Crystal  Space group  System  Method  Remark  Result  lab value
HfZrSe$_2$Te$_2$  P-3m1  -  HSE06+D3(BJ)  -  bulk modulus 38 GPa  -
NaLi$_2$MoF$_6$  R-3  -3% uniaxial deformation along [0001]  mBJ  -  largest spin moment on one atom 2.736 μB  -
Ca$_2$SrO$_3$  P-3m1  -  r2SCAN  -  elastic Debye temperature 569.0 K  -
Sr$_3$CuAg$_2$As$_3$  R32  -  r2SCAN  without LO-TO splitting  highest zone-center phonon 217 cm-1  -
Ba$_2$SrIn$_2$As$_2$P$_2$  Cm  -  HSE06  -  highest zone-centre vibration of the computed cell 300.3 cm⁻¹; energy of mixing from Ba2SrIn2As4 and Ba2SrIn2P4 in the C2/m structure 3.853 meV/atom  -
Rb$_2$LiIrI$_6$  P-3m1  -  PBEsol  -  formation energy -1.1 eV/atom  -
TiNbZn$_2$  P4/mmm  -2% uniaxial deformation along [100]  HSE12  -  calculated band gap 0.0 eV  -
ordered HgSi$_{0.25}$Ge$_{0.75}$  R3m  -  r2SCAN  -  volume 26 Å³/atom  -
ZrVI$_6$  P-31m  under 8 GPa pressure  PBEsol0  not the ground state  magnetic moment 0.4 μB/atom  -
MgZn$_2$F$_6$  P-31m  -  vdW-DF-cx  -  lowest optical phonon at the zone centre (negative if imaginary) 77.84 cm⁻¹  -
ordered Cs$_{0.5}$Rb$_{0.5}$Br  P-6m2  SL with (m, n) = (3, 3)  WC  -  volume 43 Å³/atom  -
Ag$_2$AuSn$_2$  P3m1  -  WC  -  density of states within about 0.2 eV of the Fermi level 0.373 states/eV per atom  -
Eu$_3$Mg$_2$Cu$_2$P$_4$  P-3m1  fixed Ba$_3$Mg$_2$Cu$_2$P$_4$ cell  PBEsol  -  lowest optical phonon at the zone centre (negative if imaginary) 40.65 cm⁻¹  -
ordered Mg$_{0.2}$Cd$_{0.8}$O  I-4  -2.25% uniaxial deformation along [001]  MACE-MPA-0 (machine-learned potential)  -  lowest optical phonon at the zone centre (negative if imaginary) 80.41 cm⁻¹  -
ordered Hg$_{0.5}$Cd$_{0.5}$Te  P3m1  fixed PbCdTe$_2$ cell  r2SCAN+rVV10  without LO-TO splitting  highest zone-center phonon 151 cm-1  -
Ga$_2$S$_2$Se  Cc  (001) plane strained biaxially by -2%  HSE06  -  lowest optical phonon at the zone centre (negative if imaginary) 64.86 cm⁻¹  -
lanthanum(III) selenide  Fddd  -  SOGGA11  -  calculated band gap 2.2 eV  La2Se3 (I-43d): band gap = 2.3 eV
hcp iron  P6$_3$/mmc  (11-20) plane strained biaxially by -0.75%  r2SCAN+rVV10  -  volume 10 Å³/atom  unstrained Fe (Im-3m): volume = 11.70 Å³/atom (8 K, diffraction)
WPtCu  P4/nmm  (110) plane strained biaxially by +2%  MACE-MPA-0 (machine-learned potential)  -  volume 15 Å³/atom  -
BaSrCdB2O6  Cm  -  SCAN  doubtful: it includes the strain energy of another functional's geometry  formation energy -2.8 eV/atom  -
Mg4RhCu  I422  -  PBEsol  -  bulk modulus 67 GPa  -
MnCu$_2$Al  Fm-3m  fixed MnNi$_2$Al cell  AM05  -  magnetic moment 0.8 μB/atom  unstrained MnCu2Al (Fm-3m): saturation moment per atom = 0.9 μB (single crystal, 4 K, vibrating sample magnetometer)
Bi2SiO5  Cmc21  -1.5% biaxial strain in the (100) plane, other dimensions held  HSE06  -  calculated band gap 4.2 eV  -
Ta₂NbWRu₂  Cmmm  +3% strain applied along the [001] axis  r2SCAN  -  volume 16 Å³/atom  -
BAl6Sb6As  R3m  -  r2SCAN  -  formation energy -0.1 eV/atom  -
BaReN3  Cmcm  -  HSE06  -  formation energy -0.2 eV/atom  -
MgVI4  P2/m  -  HSE06+D3(BJ)  -  calculated band gap 3.3 eV  -
CaSb2SnO6  R3  -  r2SCAN  doubtful  calculated band gap 3.8 eV  -
Zr$_2$NbCo$_2$  Immm  (001) plane strained biaxially by +2.4%  PBEsol  -  volume 17 Å³/atom  -
delafossite silver indium oxide  R-3m  -2% uniaxial deformation along [11-20]  r2SCAN  without LO-TO splitting  highest zone-center phonon 615 cm-1  unstrained AgInO2 (3-layer polytype, R-3m): highest zone-centre phonon = 614 cm⁻¹ (powder, Raman)
V$_6$Pd$_2$CuAu  Amm2  -  rev-vdW-DF2  -  density of states within about 0.2 eV of the Fermi level 0.858 states/eV per atom  -
Mg$_2$Ga$_2$Se$_3$Te$_2$  P-3m1  fixed Mg$_2$Al$_2$Se$_3$Te$_2$ cell  rev-vdW-DF2  -  mean distance to the nearest neighbour 2.547 Å; mean distance from the Ga site to its first shell of neighbours 2.347 Å  -